O3-NaScO₂, (0001) plane strained biaxially by +1.5%; GW (G0W0 from PBEsol); calculated E_gap: 6.5 eV
Mg2ZnO3 [C2/m], -3% biaxial strain in the (001) plane; PBEsol; calculated E_gap: 2.8 eV
cubic GeTe [Fm-3m]; SCAN (remark: doubtful: the gap is so narrow that the bands may be crossed or inverted); calculated E_gap: 0.1 eV; vs measured: GeTe (R3m): optical gap = 0.8 eV (crystalline, approximate absorption edge, probably Burstein-shifted above the true gap)
HfZr₂GeO₈ [Amm2], 4.5 GPa; PBE0@PBE; calculated E_gap: 5.1 eV
SnHf₂N₄ [Imma], at the lattice parameters of SnGe₂N₄; PBE0@PBE; calculated E_gap: 3.5 eV
Pb₂MgMoO₆ [I4/m], (001) plane strained biaxially by -3%; HSE06@PBE; calculated E_gap: 2.8 eV
ScGaTe₃ [P3m1], at the lattice parameters of ScInTe₃; r²SCAN+D3(BJ); calculated E_gap: 0.3 eV
NaCl-type stannous telluride; PBE (remark: doubtful: the gap is so narrow that the bands may be crossed or inverted); calculated E_gap: 0.1 eV; vs measured: band gap = 0.18 eV (NaCl type, at L)
Sn3Si7 [R3m], -1.6% biaxial strain in the (0001) plane; r²SCAN; calculated E_gap: 0.2 eV
bismuthyl fluoride [R-3m], biaxially strained by -3.6% in the (0001) plane, cell otherwise fixed; PBEsol; calculated E_gap: 2.7 eV; vs measured: BiOF (P4/nmm): optical gap = 3.67 eV (from a Tauc plot for an indirect gap, at an unstated temperature, by diffuse reflectance, on a powder)
α-GaPO4 [P3121]; HSE06@PBE; calculated E_gap: 6.3 eV; vs measured: band gap = 7.1 eV
La4MgOS6 [P63mc], +3% uniaxial strain along [0001], other dimensions held; PBE0; calculated E_gap: 4.6 eV